DFT results

monoclinic Sc4YInN6 (space group No. 6) was studied in PBEsol, where its hole effective mass (harmonic mean over directions) equals 0.407 m_e, its Voigt–Reuss–Hill shear modulus equals 135.5 GPa, its aggregate Young's modulus Y (VRH) equals 330.3 GPa, its Poisson's ratio νH in the Hill approximation equals 0.219 and its longitudinal wave velocity of the polycrystalline aggregate equals 8.329 km s⁻¹.
Within CHGNet 0.3.0 (machine-learned potential), cubic ReTe2 (rhenium ditelluride) (space group No. 205) (-0.8% isotropic strain within the (110) plane) is found to have a strain energy per atom of 1.300 meV per atom and a direction-averaged in-plane stress σip (positive for tension) of -1.101 GPa.
rock-salt LiBr (space group Fm-3m) (at 0.5 GPa) was studied in PBE+D3(BJ) (remark: doubtful), where its hole effective mass (harmonic mean over directions) equals 0.990 m_e.
Within PBE, ZrTi3O8 (space group Cm) (+1.6% biaxial strain in the (100) plane) is found to have a strain energy per atom of 4.704 meV per atom and a direction-averaged in-plane stress σip (positive for tension) of 3.570 GPa.
Fe3Ni5 (space group Pmm2) (-0.5% biaxial strain in the (001) plane) was studied in LDA, where its total magnetic moment per atom equals 1.3 μB per atom.
Within PBE+SOC, trigonal ordered Si1.5Ge0.5C (space group No. 156) is found to have a density of states N(E) averaged over approximately EF ± 0.2 eV of 0.217 states/eV per atom.
Within PBEsol, rhombohedral Zr2CSi (space group No. 166) is found to have a heat of formation of -0.8 eV per atom.
high-temperature clinoenstatite (magnesium metasilicate) (+1.5% isotropic strain within the (001) plane) was studied in LAK, where its hole effective mass (harmonic mean over directions) equals 3.572 m_e.
orthorhombic MgSn2ZnO4 (space group No. 47) (in the MgCd2ZnO4 lattice) was studied in PBE, where its density of states N(E) averaged over approximately EF ± 0.2 eV equals 0.283 states/eV per atom.
rhombohedral NaMoSO (space group No. 160) (-1% isotropic strain within the (0001) plane) was studied in PBEsol, where its density of states N(E) averaged over approximately EF ± 0.2 eV equals 0.386 states/eV per atom, its average electron speed at the Fermi level equals 4.469 10⁵ m/s, its strain energy per atom equals 1.997 meV per atom and its direction-averaged in-plane stress σip (positive for tension) equals -2.383 GPa.
monoclinic In3GaP2As2 (space group No. 8) (+1.5% isotropic strain within the (001) plane) was studied in PBEsol (remark: doubtful: the gap is so narrow that the bands may be crossed or inverted), where its calculated electronic band gap equals 0.0 eV.
tetragonal HfO2 (hafnium oxide) (space group No. 137) (+1% uniaxial deformation along [001]) was studied in PBEsol, where its V/N equals 11 Å3/atom. Experiment gives unstrained HfO2 (P21/c) a volume of 11.53 Å³/atom (diffraction).
Within PET-OMAD-S (machine-learned potential), W2Mo3 (space group C2/m) (-1% uniaxial strain along [001]) is found to have a V/N of 15 Å3/atom.
BaSrTi2O6 (space group Pm) (+1.5% uniaxial strain along [100]) was studied in PET-OMAD-S (machine-learned potential), where its V/N equals 12 Å3/atom.
monoclinic CdV2O6 (cadmium metavanadate) (space group No. 12) was studied in CHGNet 0.3.0 (machine-learned potential), where its V/N equals 15 Å3/atom.
hexagonal NbFe6Ge6 (space group No. 191) ([1-100]–[0001] shear strain: +3%) was studied in PBE, where its density of states N(E) averaged over approximately EF ± 0.4 eV equals 0.867 states/eV per atom, its spin polarisation in the vicinity of the Fermi level equals -23.68 %, its largest atomic spin magnetic moment equals 1.984 μ_B, its strain energy per atom equals 2.747 meV per atom and its shear stress σs equals 2.147 GPa. In experiments on unstrained NbFe6Ge6 (P6/mmm), the ordered moment is 2.05 μB (for Fe, 2 K, powder neutron diffraction).
orthorhombic MgFeCr4O8 (space group No. 44) (-0.75% uniaxial deformation along [100]) was studied in PBE, where its largest atomic spin magnetic moment equals 3.425 μ_B, its strain energy per atom equals 0.436 meV per atom and its axial stress under uniaxial loading (tensile positive) equals -1.490 GPa.
Au (gold) was studied in PBE, where its density of states N(E) averaged over approximately EF ± 0.2 eV equals 0.290 states/eV per atom, its average electron speed at the Fermi level equals 13.37 10⁵ m/s, its Voigt–Reuss–Hill shear modulus equals 19.78 GPa, its aggregate Young's modulus Y (VRH) equals 56.63 GPa, its Poisson's ratio νH in the Hill approximation equals 0.432 and its longitudinal wave velocity of the polycrystalline aggregate equals 3.028 km s⁻¹. Measurements on it find a shear modulus of 27 GPa (fcc), a Young's modulus of 82.7 GPa (wrought), a Poisson's ratio of 0.42 (fcc, as drawn) and a longitudinal speed of sound of 3240 m/s (293 K, hard-drawn).
double perovskite tricalcium tungstate was studied in PBE, where its lattice constant a equals 5.582 angstrom, its lattice parameter b equals 5.865 angstrom, its c-axis lattice parameter equals 9.809 angstrom, its volumetric mass density equals 5.019 g/cm³, its average nearest-neighbour interatomic distance equals 2.057 angstrom and its interaxial angle β in the conventional cell equals 124.5 °. Experiment gives it a = 5.54, b = 5.79 Å (powder XRD, on the paper's own axes).
orthorhombic TlFeHfF7 (space group No. 63) was studied in r²SCAN, where its total magnetic moment per atom equals 0.4 μB per atom.
Within CHGNet 0.3.0 (machine-learned potential), tetragonal TaTiN2 (space group No. 123) (+0.8% isotropic strain within the (001) plane) is found to have a V/N of 10 Å3/atom.
Within PBEsol, wurtzite BeO (space group P63mc) (+3% uniaxial strain along [11-20]) is found to have a static dielectric constant κ of 7. Experimentally, unstrained BeO (P63mc) has a static permittivity of 6.7 (at 1 GHz).
Within PBE, C15 NbCr2 (space group Fd-3m) (-1% biaxial strain in the (111) plane) is found to have a V/N of 14 Å3/atom. As measured, unstrained NbCr2 (Fd-3m) has a volume of 14.13 Å³/atom (diffraction).
Within PET-OMat-S (machine-learned potential), trigonal Mg2Zn4S5Se (space group No. 156) is found to have an elastic stiffness constant C44 of 21.45 GPa.
Within r²SCAN, CsTiBr3 (space group P63/mmc) (+3% biaxial strain in the (0001) plane) is found to have a density of states N(E) averaged over approximately EF ± 0.2 eV of 0.489 states/eV per atom and a spin polarisation in the vicinity of the Fermi level of 79.36 %.
rhombohedral K4BeP2 (space group No. 166) was studied in PBEsol, where its V/N equals 31 Å3/atom. Measurements on it find a volume of 32.36 Å³/atom (diffraction).
rhombohedral InGaPAs (space group No. 160) was studied in PBEsol (remark: without LO-TO splitting), where its ω_max(Γ) equals 315 1/cm.
Within r²SCAN, tetragonal BaSrHf2O6 (space group No. 123) ([110] axis strained by +2%, remaining dimensions unchanged) is found to have a hole effective mass (harmonic mean over directions) of 1.284 m_e, a strain energy per atom of 5.143 meV per atom and an axial stress under uniaxial loading (tensile positive) of 6.090 GPa.
Within LDA, Sb2S3 (space group R-3m) is found to have an elastic stiffness constant C44 of 39.71 GPa and a Poisson's ratio νH in the Hill approximation of 0.232.
wurtzite ZnSe (space group P63mc) was studied in PET-OMat-S+D3(BJ) (machine-learned potential) (remark: without LO-TO splitting), where its ω_max(Γ) equals 218 1/cm. Experiment gives ZnSe (zinc blende, F-43m) a highest zone-centre phonon of 205 cm⁻¹ (powder, 300 K, Raman scattering).
Within PBE, orthorhombic In2Ga2AlSb5 (space group No. 44) is found to have a lattice constant a of 4.523 angstrom, a lattice parameter b of 22.56 angstrom, a c-axis lattice parameter of 6.376 angstrom, a volumetric mass density of 5.129 g/cm³, an average nearest-neighbour interatomic distance of 2.729 angstrom and a smallest first-neighbour distance of aluminum of 2.703 angstrom.
Within SevenNet-l3i5 (machine-learned potential), Heusler VFe2Al (+1% isotropic strain within the (110) plane) is found to have a strain energy per atom of 1.818 meV per atom and a direction-averaged in-plane stress σip (positive for tension) of 2.494 GPa.